{"formula": "Mn4Zn3GaPb4", "sg": "Amm2", "xc": "HSE06 hybrid DFT", "remark": "not the ground state", "density of states within about 0.4 eV of the Fermi level [states/eV per atom]": 0.336, "spin polarisation near the Fermi level [%]": -13.60, "largest spin moment on one atom [μB]": 4.340}
{"formula": "Sc3H2FBr3I3", "sg": "Cm", "xc": "DFT-LDA", "remark": "doubtful", "hole mass (harmonic mean over directions) [m_e]": 0.906}
{"formula": "MnIn", "sg": "P6/mmm", "case": "-2% axial strain in the [11-20] direction", "xc": "MS1", "calculated band gap [eV]": 0.00}
{"formula": "InAl4PAs4", "sg": "R3m", "xc": "r2SCAN meta-GGA", "remark": "without LO-TO splitting", "highest zone-center phonon [cm⁻¹]": 437}
{"formula": "Nb2AgCl12", "sg": "P-1", "xc": "r²SCAN+D3(BJ)", "volume [Å³ per atom]": 25.2}
{"formula": "MoPt3", "sg": "P63/mmc", "xc": "r²SCAN-L", "density of states within about 0.4 eV of the Fermi level [states/eV per atom]": 0.810}
{"formula": "BaTlO6I", "sg": "P312", "xc": "OFR2", "electron effective mass [electron masses]": 0.46}
{"formula": "Nb4ZnGeC2", "sg": "P-6m2", "xc": "GGA-PBEsol", "density of states within about 0.2 eV of the Fermi level [states/eV per atom]": 0.415, "shear modulus (Hill average) [GPa]": 102.5, "Young's modulus (Hill average) [GPa]": 259.7, "elastic constant C11 [GPa]": 319.6, "elastic constant C12 [GPa]": 113.4, "elastic constant C13 [GPa]": 138.4}
{"formula": "Ba2Sb2O5", "sg": "P2_1/c", "xc": "GGA-PBEsol", "shear modulus (Hill average) [GPa]": 28.08, "Young's modulus (Hill average) [GPa]": 72.87, "highest zone-centre vibration of the computed cell [cm⁻¹]": 627.8, "Poisson's ratio (Hill average)": 0.297, "longitudinal speed of sound in a polycrystal [km/s]": 3.914, "transverse speed of sound in a polycrystal [km/s]": 2.102}
{"formula": "ZnNi2In", "sg": "P4/mmm", "xc": "GGA-PBEsol", "formation energy [eV per atom]": -0.16}
{"formula": "CdZn4Se4Te", "sg": "R3m", "case": "at 1.5 GPa", "xc": "GGA-PBEsol", "remark": "without LO-TO splitting", "highest zone-center phonon [cm⁻¹]": 236}
{"formula": "AgCu2SiS4", "sg": "I-42m", "xc": "r²SCAN+D3(BJ)", "density of states within about 0.2 eV of the Fermi level [states/eV per atom]": 0.740}
{"formula": "SrCuF4", "sg": "I4/mcm", "xc": "GGA-PBEsol", "lowest optical phonon at the zone centre (negative if imaginary) [cm⁻¹]": 79.05}
{"formula": "IrRhZnGa", "sg": "F-43m", "xc": "PET-OMAD-S (machine-learned potential)", "formation energy [eV per atom]": -0.50}
{"formula": "La2CoNiSe6", "sg": "R-3", "xc": "GGA-PBEsol", "density of states within about 0.2 eV of the Fermi level [states/eV per atom]": 0.601, "shear modulus (Hill average) [GPa]": 18.95, "Young's modulus (Hill average) [GPa]": 53.19, "elastic constant C11 [GPa]": 129.1, "elastic constant C12 [GPa]": 90.57, "elastic constant C13 [GPa]": 72.12}
{"formula": "BaSrNb2O6", "sg": "Fm-3m", "case": "at 7.5 GPa", "xc": "DFT-LDA", "density of states within about 0.2 eV of the Fermi level [states/eV per atom]": 0.230}
{"formula": "Li2Ba2SbBi", "sg": "P-6m2", "xc": "r²SCAN+D4", "hole mass (harmonic mean over directions) [m_e]": 0.235}
{"formula": "ZrHfZn4", "sg": "F-43m", "xc": "GGA-PBEsol", "formation energy [eV per atom]": -0.27}
{"formula": "YRh2Sn", "sg": "I4/mmm", "xc": "optB88-vdW", "density of states within about 0.2 eV of the Fermi level [states/eV per atom]": 0.426, "mean Fermi velocity [10⁵ m/s]": 5.109}
{"formula": "ZrSe3", "sg": "P2_1/m", "case": "+3% biaxial strain parallel to (001), zero out-of-plane strain", "xc": "rVV10", "calculated band gap [eV]": 0.52, "lab value": "unstrained ZrSe3 (P21/m): band gap = 1.1 eV (single crystal, 295 K, optical absorption)"}
{"formula": "TiZnIn2", "sg": "P4/mmm", "xc": "AM05", "density of states within about 0.2 eV of the Fermi level [states/eV per atom]": 0.340, "mean Fermi velocity [10⁵ m/s]": 5.797}
{"formula": "Fe3Al", "sg": "Fm-3m", "case": "+1.2% biaxial strain in the (111) plane", "xc": "HSE06 hybrid DFT", "magnetic moment [μB per atom]": 2.07, "lab value": "unstrained Fe3Al (Fm-3m): saturation moment per atom = 1.3 μB"}
{"formula": "TiTaGaC", "sg": "P-3m1", "xc": "r2SCAN meta-GGA", "remark": "without LO-TO splitting", "highest zone-center phonon [cm⁻¹]": 682}
{"formula": "Cs3Tl2InO6", "sg": "C2/m", "xc": "MACE-MPA-0+D3(BJ) (machine-learned potential)", "volume [Å³ per atom]": 18.1}
{"formula": "Ra2LaPO6", "sg": "Fm-3m", "xc": "r2SCAN meta-GGA", "elastic Debye temperature [K]": 405.0}
{"formula": "Li2BaTe2", "sg": "P-3m1", "xc": "GGA-PBEsol", "long-wavelength refractive index (mean over directions)": 2.414, "birefringence (extraordinary less ordinary index)": 0.003}
{"formula": "Be2Sn2P3As", "sg": "C2", "xc": "SevenNet-0+D3(BJ) (machine-learned potential)", "lowest optical phonon at the zone centre (negative if imaginary) [cm⁻¹]": 85.80}
{"formula": "Cu2HgGeS3Se", "sg": "Cm", "xc": "HSE06 hybrid DFT", "remark": "doubtful: it includes the strain energy of another functional's geometry", "formation energy [eV per atom]": -0.38}
{"formula": "TaNbIr4Al6", "sg": "I4/mmm", "xc": "HISS", "density of states within about 0.4 eV of the Fermi level [states/eV per atom]": 0.160}
{"formula": "VMo", "sg": "Pm-3m", "xc": "mBEEF", "volume [Å³ per atom]": 14.1}
{"formula": "CuSiS3", "sg": "C2/m", "xc": "rVV10", "lowest optical phonon at the zone centre (negative if imaginary) [cm⁻¹]": 50.47}
{"formula": "Sr4Pd4SbAs3", "sg": "Imm2", "xc": "GGA-PBEsol", "highest zone-centre vibration of the computed cell [cm⁻¹]": 258.7, "energy of mixing from SrPdSb and SrPdAs in the P63/mmc structure [meV/atom]": 7.343}